Calculated properties

At the BEEF-vdW level, half-Heusler NiYSb shows a volume of 21.8 Å³/atom. In experiments on it, the volume is 20.96 Å³/atom (diffraction).
According to vdW-DF3-opt2, BN [F-43m] has a bulk modulus of 378 GPa. In experiments on it, the bulk modulus is 369 GPa (cubic).
According to BLYP, orthorhombic Bi2S3 (remark: it relaxed far from the starting structure) has an energy of formation of -0.33 eV/atom. When it is measured, the formation enthalpy is -143.1 kJ/mol (298 K, tabulated standard enthalpy of formation).
At the HSE level, N6H24Sb4S3O12F12 [P3] (remark: it relaxed far from the starting structure) shows a calculated band gap of 5.58 eV.
According to r²SCANh, AlBr3 [P21/c] has an energy of formation of -1.29 eV/atom. In the lab, it shows a formation enthalpy of -125.8 kcal/mol (298 K).
According to optB88-vdW, CeS [Fm-3m] has an isotropic shear modulus of 51.5 GPa, an isotropic Young's modulus of 127 GPa, an isotropic Poisson's ratio of 0.230, an elastic constant C11 of 226 GPa, an elastic constant C12 of 4.3 GPa and an elastic constant C13 of 4.3 GPa.
At the SCAN level, L12 Pd3La [Pm-3m] shows a volume of 18.3 Å³/atom. In the lab, it shows a volume of 18.98 Å³/atom (diffraction).
At the RPA level, Hg2SO4 [P2/c] (on the r2SCAN+rVV10 structure) shows an energy of formation of -1.03 eV/atom. As measured, Hg2SO4 (P2/c) has a formation enthalpy of -741.99 kJ/mol (298 K).
According to HSE, Re4Si7 [Cm] has a calculated band gap of 0.37 eV. As measured, ReSi1.75 (alloy, triclinic, P1) has a band gap of 0.15 eV (298 K, indirect, optical measurements).
At the PBE0 level, AgZr2 [I4/mmm] shows an energy of formation of -0.12 eV/atom.
According to HSE06+D3, In2Na2SiS6 [Cc] has a calculated least direct gap of 3.50 eV. Experiment gives In2Na2SiS6 (Cc) a band gap of 3.27 eV (monoclinic).
At the HSE level, monoclinic GaTe [C2/m] (r2SCAN+rVV10 optimized structure) shows a calculated least direct gap of 1.70 eV. In experiments on it, the band gap is 1.8 eV (layered, 0 K).
At the BEEF-vdW level, xenotime HoPO4 shows an elastic constant C33 of 354 GPa, an elastic constant C44 of 72.5 GPa and an elastic constant C66 of 18.9 GPa.
According to HSE, Ba3ZnSb2O9 [P63/mmc] has a calculated least direct gap of 4.21 eV.
According to revPBE+D3, RbSb [P212121] has a lattice constant a of 7.203 Å, a lattice constant b of 7.232 Å and a lattice constant c of 12.792 Å. Experiment gives it a = 7.197, b = 7.315, c = 12.815 Å (diffraction, on the paper's own axes).
At the r²SCAN level, Cr5B3 [I4/mcm] shows a cohesive energy of 4.78 eV per atom.
At the MS2 level, C15 Pt2Tm (remark: 4f moments left out) shows a net moment of 0.00 μB/atom.
At the r²SCAN0 level, Fe2BP3O12 [P63/m] shows an energy of formation of -2.42 eV/atom.
At the HSE level, ZnLa2BaO5 [I4/mcm] shows a calculated band gap of 4.67 eV. Experiment gives ZnLa2BaO5 (I4/mcm) an optical gap of 4.7 eV (roughly, from a Tauc plot for an indirect gap, at an unstated temperature, by diffuse reflectance, on a powder).
At the DFT-LDA level, AgTlTe2 [I-4m2] shows a lattice constant a of 3.349 Å and a lattice constant c of 19.142 Å. In experiments on it, a = 3.92, c = 15.22 Å (diffraction).
At the optB88-vdW level, alpha-CoI2 [P-3m1] shows a volume of 28.1 Å³/atom.
According to revPBE, rock-salt UO has a spin moment of U of 1.65 μB.
At the rVV10 level, berndtite (SnS2) [P-3m1] shows an isotropic shear modulus of 21.0 GPa, an isotropic Young's modulus of 52.9 GPa, an isotropic Poisson's ratio of 0.261, an elastic constant C11 of 116 GPa, an elastic constant C12 of 33.0 GPa and an elastic constant C13 of 16.7 GPa.
At the GGA-PBEsol level, CsCl-type GaRu shows an energy of formation of -0.30 eV/atom. Experimentally, it has a formation enthalpy of -70.8 kJ/mol, or -0.367 eV per atom (give or take 0.024, by direct synthesis calorimetry).